First-principles data

[DFT-PBEsol] BaSrZr₂O₆ (space group Fm3̄m, No. 225), (111)-plane biaxial strain: +1.6%: E(ε) − E(0) = 6.330 meV/atom, average in-plane stress (σxx + σyy)/2 (tensile > 0) = 4.549 GPa
[DFT (LDA)] alpha-quartz GeO₂ (remark: without LO-TO splitting): highest phonon wavenumber at q = 0 (without LO–TO splitting) = 914 cm^-1 [experiment: highest zone-centre phonon 960 cm⁻¹ (Raman)]
[MACE-MPA-0 (machine-learned potential)] GdCo₄B₄ (space group P4₂/nmc, No. 137), +1.2% [110] uniaxial strain: E(ε) − E(0) = 1.474 meV/atom, uniaxial stress (tension positive) = 4.053 GPa
[DFT-PBEsol] Hg₆S₂SeTe₃ (space group Cm, No. 8): formation energy = -0.21 eV/atom
[DFT-PBE] ordered AlAs₀.₅P₀.₅ (space group R3̄m, No. 166): N(E) within ~0.2 eV of EF = 0.323 states/eV per atom, average Fermi velocity = 7.131 10⁵ m/s, Voigt–Reuss–Hill shear modulus = 47.95 GPa, E_Hill = 122.4 GPa, elastic stiffness coefficient c11 = 153.6 GPa, elastic stiffness coefficient c12 = 59.31 GPa
[DFT-PBEsol] La₂FeAlO₆ (space group P4/mmm, No. 123) (remark: doubtful): magnetic moment = 0.25 μB/atom
[PET-OMat-S (machine-learned potential)] ScPtCu₄ (space group F4̄3m, No. 216): average volume per atom = 13.7 Å^3/atom
[DFT-r2SCAN] ScN (space group Fm3̄m, No. 225), cell parameters taken from InN: incompressibility = 137 GPa [experiment: ScN (Fm-3m): bulk modulus 221 GPa (powder, synchrotron XRD in a diamond anvil cell to 53.9 GPa)]